First-principles data

In experiments on K2MnO4 (orthorhombic, Pnma), the formation enthalpy is -1180 kJ/mol. When K2MnO4 [C2/m] is calculated with r2SCAN+U, the formation enthalpy is -1.67 eV/atom.

Experimentally, KCoF3 (Pm-3m) has a volume of 13.49 Å³/atom (diffraction). We ran r2SCAN on perovskite KCoF3 [Pm-3m] and found that its volume per atom is 13.3 Å^3/atom.